First-principles data

Sc2GaN3 (P-3m1), -2.4% uniaxial strain along [11-20] by DFT-LDA (remark: without LO-TO splitting) -> highest Γ-point phonon frequency 679 cm^-1
NbMoN2 (P63/mmc), +1.5% biaxial strain parallel to (0001) by DFT (PBE) -> density of states within about 0.2 eV of the Fermi energy 0.356 states/eV per atom, elastic strain energy 9.926 meV per atom, direction-averaged in-plane stress σip (positive for tension) 9.748 GPa
Ti5Al2C3 (R-3m), -1% uniaxial strain along [1-100] by CHGNet 0.3.0 (machine-learned potential) -> elastic strain energy 0.529 meV per atom, axial stress under uniaxial loading (tensile positive) -1.327 GPa
InGaAsSb (P3m1) by r2SCAN meta-GGA (remark: doubtful: it includes the strain energy of another functional's geometry) -> enthalpy of formation -0.26 eV/atom
HfO2 (P42/nmc) by LAK -> wavenumber of the lowest-lying optical phonon at the Brillouin zone centre (negative if imaginary) 15.56 cm^-1
Ga2PAs (P3m1), uniaxially strained by +1.6% along [0001] by DFT-LDA -> mean atomic volume 21.0 Å³ per atom
Pt2SSe2Te (P3m1) by rev-vdW-DF2 -> density of states within about 0.2 eV of the Fermi energy 0.616 states/eV per atom
ScPO4 (I-4) by MACE-MPA-0 (machine-learned potential) (remark: without LO-TO splitting) -> highest Γ-point phonon frequency 1044 cm^-1
Sn3Ge3Si2 (Pmm2), -1% uniaxial strain along [010] by DFT (PBEsol) -> calculated VBM–CBM gap 0.00 eV
MnO (R-3m), +1% uniaxial strain along [11-20] by SCAN -> net magnetization 0.00 μ_B/atom
TiSi2O6 (C222), -3% biaxial strain parallel to (001) by DFT (PBE) -> mean atomic volume 15.6 Å³ per atom
Ca2HgSb (Fm-3m) by DFT-LDA -> wavenumber of the lowest-lying optical phonon at the Brillouin zone centre (negative if imaginary) 87.18 cm^-1
Ba2LaNbO6 (C2/m) by SevenNet-0+D3(BJ) (machine-learned potential) -> mean atomic volume 16.4 Å³ per atom [lab value: volume = 16.10 Å³/atom (diffraction)]
AuAlSe2 (Pmn21) by DFT-LDA -> harmonic average of the effective mass of holes over crystal directions 0.218 m₀
KNaH2 (P4/mmm) by PET-OMat-S (machine-learned potential) (remark: without LO-TO splitting) -> highest Γ-point phonon frequency 796 cm^-1
rutile NiF2 (P42/mnm), uniaxially strained by +0.8% along [110] by DFT (PBEsol) -> calculated VBM–CBM gap 1.07 eV [lab value: unstrained NiF2 (P42/mnm): band gap = 9.0 eV]
PbSiCl6 (C2), uniaxially strained by -2.4% along [100] by PBE+D3(BJ) -> mean atomic volume 27.8 Å³ per atom
Ga3AlN2As2 (Cmm2), -0.5% biaxial strain parallel to (001) by DFT-LDA -> density of states within about 0.2 eV of the Fermi energy 0.142 states/eV per atom
Ba2Pt5Pd5 (Cmmm), -1.5% biaxial strain parallel to (001) by PET-OMat-S (machine-learned potential) -> elastic strain energy 5.126 meV per atom, direction-averaged in-plane stress σip (positive for tension) -2.838 GPa
GeSiC2 (P-6m2), -0.75% biaxial strain parallel to (0001) by PBE0@PBE -> calculated VBM–CBM gap 2.81 eV
Ga2SeS (P3m1) by PBE+D3(BJ) -> calculated direct band gap 1.122 eV
CdCu2 (I4/mmm) by vdW-DF-C09 -> density of states within about 0.2 eV of the Fermi energy 0.278 states/eV per atom
AgCoBiO4 (R-3) by PBE+U -> enthalpy of formation -0.96 eV/atom
bcc Fe (Im-3m), -3% biaxial strain parallel to (001) by SevenNet-l3i5 (machine-learned potential) -> mean atomic volume 11.2 Å³ per atom [lab value: unstrained Fe (Im-3m): volume = 11.64 Å³/atom (10 K, diffraction)]
Al3InO6 (R3) by MACE-MPA-0 (machine-learned potential) -> enthalpy of formation -2.75 eV/atom
CaTiO3 (P4mm) by DFT (PBE) (remark: doubtful) -> lattice parameter c 4.520 angstrom
NiAlF5 (C2/m), +0.8% biaxial strain in the (001) plane by CHGNet 0.3.0 (machine-learned potential) -> elastic strain energy 1.005 meV per atom, direction-averaged in-plane stress σip (positive for tension) 1.760 GPa
monoclinic ZrO2 (P21/c), uniaxially strained by -1% along [001] by DFT (PBEsol) -> calculated direct band gap 3.668 eV [lab value: unstrained ZrO2 (monoclinic, P21/c): smallest direct gap = 5.3 eV (electron energy loss spectroscopy)]
AgInS2 (I-42d), fixed AgInSe2 cell by DFT (PBE) -> bulk modulus B0 24 GPa [lab value: unstrained AgInS2 (chalcopyrite, I-42d): bulk modulus = 54.1 GPa]
Pb2FeN2 (I4/mmm) by MACE-MPA-0 (machine-learned potential) -> mean atomic volume 17.4 Å³ per atom
WMoO6 (Pmm2), -1.5% uniaxial strain along [100] by HSE06@PBE -> calculated direct band gap 2.426 eV
CaLaSn6 (P4/mmm), +1% biaxial strain in the (110) plane by PET-OMAD-S (machine-learned potential) -> mean atomic volume 26.5 Å³ per atom